We ran r2SCAN on LaNi₄Ir (Cmmm, no. 65) and found that its total magnetic moment per atom is 0.28 μ_B/atom. We ran r2SCAN on AgInS₂ (R3̄m, no. 166) and found that its total magnetic moment per atom is 0.00 μ_B/atom. We ran HSE06 on CuP₂O₆ (P2/c, no. 13) and found that its total magnetic moment per atom is 0.00 μ_B/atom. We ran r2SCAN on TaNbSi (P4/mbm, no. 127) and found that its total magnetic moment per atom is 0.00 μ_B/atom. When Sc₂Ta₂W₃Re₂ (I4/mmm, no. 139) is calculated with r2SCAN, the total magnetic moment per atom is 0.00 μ_B/atom. We ran r2SCAN on Pd4B (Pm-3m) and found that its total magnetic moment per atom is 0.00 μ_B/atom. When Ba2Ag2NiO2Se2 (I4/mmm) is calculated with r2SCAN, the total magnetic moment per atom is 0.00 μ_B/atom. We ran r²SCAN+rVV10 on LaAc₂BiO₄Te₂ (Cm, no. 8) and found that its total magnetic moment per atom is 0.00 μ_B/atom. We ran r2SCAN on BaAgGe (P63/mmc) and found that its total magnetic moment per atom is 0.00 μ_B/atom. We ran r2SCAN on Ru3GaGe2 (P212121) and found that its total magnetic moment per atom is 0.00 μ_B/atom. We ran rev-vdW-DF2 on SrSnF₆ (P3̄1c, no. 163) and found that its total magnetic moment per atom is 0.00 μ_B/atom. We ran r2SCAN on MgRu₄Al₇ (C2, no. 5) and found that its total magnetic moment per atom is 0.00 μ_B/atom. We ran r2SCAN on L21 Co₂VAl and found that its total magnetic moment per atom is 0.50 μ_B/atom. Experiment gives it a saturation moment per atom of 0.4875 μB. We ran r2SCAN on Ba₂TaNbC₂N₂ (Pmma, no. 51) and found that its total magnetic moment per atom is 0.00 μ_B/atom. When Cs₃K₃Ba₄Ta₂O₁₂ (C2/m, no. 12) is calculated with r²SCAN+rVV10, the total magnetic moment per atom is 0.00 μ_B/atom. We ran r2SCAN on ScPd₇ (Cmmm, no. 65) and found that its total magnetic moment per atom is 0.00 μ_B/atom. When Ca7SnNb8F48 (Cm) is calculated with r²SCANh (remark: the magnetic order is undecided), the total magnetic moment per atom is 0.12 μ_B/atom. When Sc₃SiSe₂ (C2/c, no. 15) is calculated with r²SCAN+rVV10, the total magnetic moment per atom is 0.00 μ_B/atom. When Cu5CdSi8O20(OH)4 (P1) is calculated with r²SCAN+U+rVV10 (remark: the magnetic order is undecided), the total magnetic moment per atom is 0.02 μ_B/atom. We ran r2SCAN on Cr5Te6 (R-3) and found that its total magnetic moment per atom is 1.64 μ_B/atom. When Mn₁₅Si₁₇O₄₈ (P1, no. 1) is calculated with r²SCAN+U (remark: the magnetic order is undecided), the total magnetic moment per atom is 0.06 μ_B/atom. When CoAlGeO5 (P-1) is calculated with r2SCAN, the total magnetic moment per atom is 0.00 μ_B/atom. When Cu9O10 (P-1) is calculated with r²SCAN+U+rVV10, the total magnetic moment per atom is 0.00 μ_B/atom. We ran r²SCAN+rVV10 on CsLiAl₄Sb₂Te₄ (I4̄m2, no. 119) and found that its total magnetic moment per atom is 0.00 μ_B/atom. When Ba4AsO2 (R-3m) is calculated with rev-vdW-DF2, the total magnetic moment per atom is 0.00 μ_B/atom. We ran PBEsol on Mg₅Rh₂Pt₄Sn (P4/mmm, no. 123) and found that its total magnetic moment per atom is 0.00 μ_B/atom. We ran r²SCAN+rVV10 on La₂ThHfO₇ (Cmcm, no. 63) and found that its total magnetic moment per atom is 0.00 μ_B/atom. When Ga₁₅AlHfSn₇O₄₀ (P1, no. 1) is calculated with r²SCANh, the total magnetic moment per atom is 0.00 μ_B/atom. When SrCaBN2Cl (P21/m) is calculated with r2SCAN, the total magnetic moment per atom is 0.00 μ_B/atom. When Ni₅Cd₂GeB₂ (P4/mbm, no. 127) is calculated with r2SCAN, the total magnetic moment per atom is 0.00 μ_B/atom. When ScHfTi2N4 (P63/mmc) is calculated with r2SCAN, the total magnetic moment per atom is 0.00 μ_B/atom. When BaI2 (Pnnm) is calculated with HSE06, the total magnetic moment per atom is 0.00 μ_B/atom.